First-principles data

Y2NiGe [Amm2] was studied in hybrid DFT (HSE06) (remark: without LO-TO splitting), where its highest zone-center phonon frequency equals 209 cm⁻¹.
Within DFT-PBEsol, Ba2Lu2O5 [P4/mmm] (at 4 GPa) (remark: without LO-TO splitting) is found to have a highest zone-center phonon frequency of 755 cm⁻¹.
Mn3Pd2 [P4/mmm] was studied in PET-OMat-S (machine-learned potential) (remark: not the ground state; without LO-TO splitting), where its highest zone-center phonon frequency equals 231 cm⁻¹.
Ag2CdSiS4 [Pmn21] (-0.8% biaxial strain in the (010) plane) was studied in DFT (r2SCAN) (remark: without LO-TO splitting), where its highest zone-center phonon frequency equals 523 cm⁻¹.
hcp Hf [P63/mmc] (-0.5% biaxial strain in the (10-10) plane) was studied in DFT-PBEsol (remark: without LO-TO splitting), where its highest zone-center phonon frequency equals 111 cm⁻¹.
Within DFT (r2SCAN), CdSnGeZnO4 [Pm] (+4.5% [010]/[001] shear strain) (remark: without LO-TO splitting) is found to have a highest zone-center phonon frequency of 618 cm⁻¹.
Within DFT-PBEsol, Te2SeSO8 [Cm] (+3% isotropic strain within the (010) plane) (remark: without LO-TO splitting) is found to have a highest zone-center phonon frequency of 935 cm⁻¹.
Within PET-OMAD-S (machine-learned potential), SrP4 [P2_1/c] (remark: without LO-TO splitting) is found to have a highest zone-center phonon frequency of 459 cm⁻¹.
Within DFT-PBEsol, InI [Cmcm] (remark: without LO-TO splitting) is found to have a highest zone-center phonon frequency of 88 cm⁻¹.
LaAuO [P4/nmm] was studied in DFT-PBEsol (remark: without LO-TO splitting), where its highest zone-center phonon frequency equals 446 cm⁻¹.
Within DFT-PBEsol, Ga4N3P [Cm] (remark: without LO-TO splitting) is found to have a highest zone-center phonon frequency of 584 cm⁻¹.
Within DFT (r2SCAN), Ni3C [R-3c] (+1% [11-20] uniaxial strain) (remark: without LO-TO splitting) is found to have a highest zone-center phonon frequency of 687 cm⁻¹.
Si2CGe [P-4m2] (-1.5% axial strain along [100] at fixed cross-section) was studied in DFT (r2SCAN) (remark: without LO-TO splitting), where its highest zone-center phonon frequency equals 674 cm⁻¹.
Fr2CdH4 [I4/mmm] (+5.4% [001]/[110] shear strain) was studied in hybrid DFT (HSE06) (remark: without LO-TO splitting), where its highest zone-center phonon frequency equals 1075 cm⁻¹.
In experiments on HfSiO4 (I41/amd), the highest zone-centre phonon is 1018 cm⁻¹ (Raman spectroscopy). Within DFT (r2SCAN), scheelite-type HfSiO4 (remark: without LO-TO splitting) is found to have a highest zone-center phonon frequency of 900 cm⁻¹.
Within DFT (r2SCAN), Cs2PtCl2Br2 [Pmm2] (remark: without LO-TO splitting) is found to have a highest zone-center phonon frequency of 302 cm⁻¹.
Al6PAs5 [C222] (-0.75% isotropic strain within the (001) plane) was studied in DFT-PBEsol (remark: without LO-TO splitting), where its highest zone-center phonon frequency equals 417 cm⁻¹.
TiV2CN2 [I4mm] was studied in DFT-PBEsol (remark: without LO-TO splitting), where its highest zone-center phonon frequency equals 703 cm⁻¹.
Within SevenNet-l3i5 (machine-learned potential), KMg4SbBi2 [P4/mmm] (remark: without LO-TO splitting) is found to have a highest zone-center phonon frequency of 210 cm⁻¹.
Within PET-OMAD-S (machine-learned potential), TiMo7 [Cmmm] (remark: without LO-TO splitting) is found to have a highest zone-center phonon frequency of 290 cm⁻¹.
Within DFT (r2SCAN), Mg2SnGeP4 [I-4] (remark: without LO-TO splitting) is found to have a highest zone-center phonon frequency of 381 cm⁻¹.
Within DFT-PBEsol, Cu2AuIn [P4/mmm] (remark: without LO-TO splitting) is found to have a highest zone-center phonon frequency of 192 cm⁻¹.
Within HISS, BaRh2Sb2 [I4/mmm] (remark: without LO-TO splitting) is found to have a highest zone-center phonon frequency of 236 cm⁻¹.
Nb2ZnGa5 [Cmmm] (on the lattice of Hf2ZnGa5) was studied in DFT (r2SCAN) (remark: without LO-TO splitting), where its highest zone-center phonon frequency equals 235 cm⁻¹.